Task: estimate the rVV10 result for CdAsI [P21/m, monoclinic].
Answer: atomic volume 34.7 Å³/atom

Measurements on C6H5NO3 (P21/m) find a volume of 9.91 Å³/atom (125 K, diffraction).
Q: What does HSE06+D3 give for C6H5NO3 [P21/m, monoclinic]?
A: The atomic volume is 9.9 Å³/atom.

When Fe3Si (Fm-3m) is measured, the volume is 11.24 Å³/atom (diffraction).
Task: estimate the MACE-MPA-0 (machine-learned potential) result for Fe3Si [Fm-3m].
Answer: atomic volume 11.2 Å³/atom

Task: estimate the PET-OMat-S (machine-learned potential) result for BeHgZn3Se5 [C2] (Imm2 order with 20% unlike pairs).
Answer: atomic volume 23.5 Å³/atom

Task: estimate the DFT-LDA result for WRh2Al [P4/mmm, tetragonal] ((100)-plane biaxial strain: +2%).
Answer: atomic volume 13.9 Å³/atom

Task: estimate the r²SCAN result for K2AgMnBr6 [C2/m, monoclinic] (magnetic moments reversed on every other (001) plane).
Answer: atomic volume 29.9 Å³/atom

Task: estimate the PET-OMat-S (machine-learned potential) result for Ga4BP5 [R3m, rhombohedral] (under 6 GPa).
Answer: atomic volume 17.8 Å³/atom

Q: What does PET-OMAD-S (machine-learned potential) give for MoP2 [Cmc21, orthorhombic] (under uniaxial strain of -0.75% in the [100] direction)?
A: The atomic volume is 14.3 Å³/atom.

Task: estimate the PET-OMat-S (machine-learned potential) result for Pd3Co4Ru [Cm].
Answer: atomic volume 13.1 Å³/atom

Q: What does r2SCAN+rVV10 give for Hf2ZrS3Te3 [P3m1, trigonal]?
A: The atomic volume is 26.4 Å³/atom.

Q: What does r²SCAN give for Ti4IrNi3 [R-3m, rhombohedral] ((0001)-plane biaxial strain: +0.8%)?
A: The atomic volume is 13.8 Å³/atom.

Q: What does SOGGA11 give for Mg5Hf3 [I4/mmm, tetragonal]?
A: The atomic volume is 23.0 Å³/atom.

Q: What does rev-vdW-DF2 give for SnS2 [R-3m] (+1.5% biaxial strain in the (10-10) plane)?
A: The atomic volume is 23.6 Å³/atom.

Q: What does GGA-PBEsol give for La2Lu2SiGeO [I4mm, tetragonal]?
A: The atomic volume is 22.4 Å³/atom.

Q: What does r²SCAN give for Lu2AsTe [P-3m1, trigonal]?
A: The atomic volume is 25.2 Å³/atom.

Task: estimate the GGA-PBEsol result for L21 MnCo2Al.
Answer: atomic volume 11.1 Å³/atom

Task: estimate the SevenNet-l3i5 (machine-learned potential) result for HfV4C5 [R-3m, rhombohedral].
Answer: atomic volume 9.7 Å³/atom

In experiments on Li2ZrF6 (P-31m), the volume is 11.09 Å³/atom (diffraction).
Task: estimate the WC result for Li2ZrF6 [P-31m].
Answer: atomic volume 11.2 Å³/atom

Q: What does HSEsol give for TiAu4 [I4/m, tetragonal] ((001)-plane biaxial strain: -1%)?
A: The atomic volume is 16.3 Å³/atom.

Task: estimate the GGA-PBEsol result for ZnBiAsO5 [P-1].
Answer: atomic volume 13.3 Å³/atom

Task: estimate the HSE06+D3 result for bcc Ar.
Answer: atomic volume 43.0 Å³/atom

Q: What does GGA-PBEsol give for Ba3Sc2HfO9 [P-3m1]?
A: The atomic volume is 14.3 Å³/atom.

Q: What does HSE06+D3 give for Li2TiBr6 [P-31m, trigonal]?
A: The atomic volume is 26.1 Å³/atom.

Q: What does r2SCAN+rVV10 give for CdMnSi [P4/nmm, tetragonal]?
A: The atomic volume is 15.8 Å³/atom.